Calculated properties

| Crystal | Symmetry | System | expt. | Method | Remark | Result |
|---|---|---|---|---|---|---|
| CsLaZnF6 | P312 | - | - | r2SCAN | - | m_e* 0.62 m₀ |
| cubic BaFeO3 | - | +1.2% uniaxial strain parallel to [001] | unstrained BaFeO3 (R3m): volume = 13.08 Å³/atom (293 K, diffraction) | r2SCAN | - | cell volume per atom 12.3 Å³/atom |
| NaIBr2 | R-3m | - | - | SCAN | doubtful: it includes the strain energy of another functional's geometry | formation enthalpy -1.08 eV per atom |
| MgAuP | P63/mmc | at 8 GPa | - | LDA | - | density of electronic states g(E) within roughly 0.2 eV on either side of the Fermi level 0.228 states/eV per atom |
| Rb2AuI3Br2 | P-1 | - | - | LC-ωPBE | - | theoretical minimum direct band gap 4.551 eV |
| Mn2GeSn | P4/mmm | - | - | PBEsol | not the ground state | cell volume per atom 14.2 Å³/atom |
| K2PdS2 | Cmc21 | - | - | PBEsol | doubtful | orientationally averaged effective hole mass (harmonic average) 1.454 m₀ |
| KLa2NbO6 | C2/m | - | - | PBEsol | doubtful | orientationally averaged effective hole mass (harmonic average) 2.417 m₀ |
| MnPtSeS3 | Cm | - | - | r²SCAN+rVV10 | - | maximum site-projected spin moment 3.230 Bohr magnetons |
| TaNbVN3 | P3m1 | (0001) in-plane biaxial strain of +1.5% | - | HSE06 | - | density of electronic states g(E) within roughly 0.2 eV on either side of the Fermi level 0.031 states/eV per atom |
| Pt3Pb3STe5 | Cm | - | - | PET-OMat-S (machine-learned potential) | - | cell volume per atom 30.1 Å³/atom |
| ZnScAlSeTe3 | P1 | - | - | PBEsol | - | cell volume per atom 30.1 Å³/atom |